DFT results

LDA predicts that the scandium gallium nitride Sc2GaN3 (P2/m) has a ΔHf of -1.61 eV/atom.

GGA-PBEsol predicts that CdZrPbO5 (P-1) (remark: doubtful) has a hole eff. mass (directional harmonic avg.) of 3.162 mₑ.

r²SCAN predicts that InGa4AlSb6 (P3m1) (-3% uniaxial strain along [11-20]) (remark: without LO-TO splitting) has a maximum zone-center phonon frequency (no LO-TO splitting) of 327 cm^-1.

r²SCAN gives Hg2InAlI4 (P1) (+2.25% biaxial strain in the (001) plane) an energy relative to the unstrained structure of 2.355 meV per atom and a mean in-plane normal stress in the tension-positive convention of 0.400 GPa.

r²SCAN predicts that Nb2Ta4Mo3 intermetallic (P-3m1) has an ab-plane electron-phonon resistivity at room temperature of 11.87 μΩ-cm, a phonon-limited resistivity along the c axis at room temperature of 14.76 μΩ-cm, an electron-phonon coupling parameter of 0.560 and a mean free path le of conduction electrons at room temperature of 5.962 nm.

GGA-PBEsol gives Zn2AgBO4 (I-42m) a cell volume per atom of 10.3 Å³/atom.

BEEF-vdW gives the lanthanum copper lithium silicide La2CuLiSi2 (Amm2) an average DOS within approximately ±0.4 eV of the Fermi level of 0.358 states/eV per atom.

mBJ gives In2AgPSe2 (I-4m2) a computed minimum direct band gap of 0.945 eV.

GGA-PBEsol predicts that Sr2K2AsP (P-4m2) (remark: doubtful) has an ε∞ (isotropic average) of 5.793 and a zero-frequency electronic refractive index (directional average) of 2.407.

r²SCAN predicts that Ca3Ga2As4 (C2/c) (on the lattice of Ca3Ga2P4) (remark: without LO-TO splitting) has a maximum zone-center phonon frequency (no LO-TO splitting) of 302 cm^-1.

HSE06+D3(BJ) predicts that MoSSe (Cm) has a computed bandgap energy of 1.17 eV. In experiments on MoSSe (P3m1), the optical gap is 1.78 eV (film, 1 layer, 0 K, photoluminescence of the neutral exciton).

r²SCAN predicts that MgZn3Cl8 (C2) has an average electron effective mass of 0.47 mₑ.

GGA-PBEsol predicts that KCdSbBr3Cl3 (P1) has an ε∞ (isotropic average) of 3.626 and a zero-frequency electronic refractive index (directional average) of 1.904.

GGA-PBEsol predicts that MgCd2S2Se (I-4m2) (+1.6% biaxial strain in the (001) plane) has an energy relative to the unstrained structure of 1.618 meV per atom and a mean in-plane normal stress in the tension-positive convention of 0.675 GPa.

LDA predicts that V2CdZnCu2O8 (C2/m) has a ΔHf of -1.83 eV/atom.

SevenNet-0 (machine-learned potential) predicts that PdPtAgAl (I4/mmm) has a cell volume per atom of 15.5 Å³/atom.

GGA-PBEsol predicts that CdB2SiO6 (R-3) has a cell volume per atom of 9.2 Å³/atom.

HSE predicts that Ba3Sb2O8 (R-3m) ((0001) biaxial strain, ε = +1.2%) has a lowest Γ-point phonon frequency excluding acoustic modes (imaginary reported as negative) of -57.81 cm^-1.

GGA-PBEsol predicts that VNiSb (F-43m) (at 2.5 GPa) has an average DOS within approximately ±0.2 eV of the Fermi level of 0.996 states/eV per atom, an average electron speed at the Fermi level of 1.173 10⁵ m/s, a spin polarization near the Fermi level of 85.38 % and a largest on-site spin moment of 1.716 μB.

PET-OMAD-S (machine-learned potential) gives Sc3Ag2Zn3 (P-62m) a Voigt–Reuss–Hill shear modulus of 28.91 GPa, an E_Hill of 77.60 GPa, a C11 of 117.5 GPa, a C12 of 62.82 GPa, a C13 of 71.43 GPa and a C33 of 93.09 GPa.

r²SCAN gives TiMo3 intermetallic (Fm-3m) an average DOS within approximately ±0.2 eV of the Fermi level of 0.782 states/eV per atom, an average electron speed at the Fermi level of 5.700 10⁵ m/s, a directionally averaged bare plasma frequency of 7.435 eV and a bulk resistivity × MFP, directional mean of 6.432 10⁻¹⁶ Ω m².

r²SCAN predicts that the tantalum zinc silicide TaZn2Si (P4/mmm) has an average DOS within approximately ±0.2 eV of the Fermi level of 0.447 states/eV per atom, an average electron speed at the Fermi level of 6.480 10⁵ m/s, a directionally averaged bare plasma frequency of 7.002 eV, an in-plane Drude plasma frequency of 7.494 eV, an unscreened plasma frequency along c of 5.897 eV and a bulk resistivity × MFP, directional mean of 8.188 10⁻¹⁶ Ω m².

PET-MAD-S 1.6 (machine-learned potential) gives YPdCd4 intermetallic (F-43m) (remark: without LO-TO splitting) a maximum zone-center phonon frequency (no LO-TO splitting) of 242 cm^-1.

LDA gives the lithium aluminum tantalum oxide LiAl2TaO6 (Pnnm) a computed minimum direct band gap of 3.754 eV.

PBEsol+DMFT predicts that V2CuS4 (Imm2) (at 10 GPa) has a computed bandgap energy of 0.00 eV. When V2CuS4 (spinel, Fd-3m) at ambient pressure is measured, the band gap is 0 eV (a metal, no gap).

HSE predicts that KRhSe2 (R-3m) has an incompressibility of 59 GPa.

MS-B86bl gives AlZr6Sn intermetallic (P-6m2) (with the lattice vectors of MgZr6Sn) an average DOS within approximately ±0.2 eV of the Fermi level of 0.677 states/eV per atom.

HSE03 predicts that Ti4MoPt intermetallic (P4/mmm) has a computed bandgap energy of 0.00 eV.

r²SCAN gives PdAuIn2 intermetallic (Immm) a computed bandgap energy of 0.00 eV.

HSE predicts that the calcium aluminum phosphide CaAl2P2 (R-3m) has a computed minimum direct band gap of 2.414 eV and a hole eff. mass (directional harmonic avg.) of 0.235 mₑ.

GGA-PBEsol gives B3P2N (P3m1) a lowest Γ-point phonon frequency excluding acoustic modes (imaginary reported as negative) of 136.6 cm^-1.

HSE gives the titanium platinum telluride Ti6PtTe2 (P-62m) an average DOS within approximately ±0.2 eV of the Fermi level of 0.405 states/eV per atom.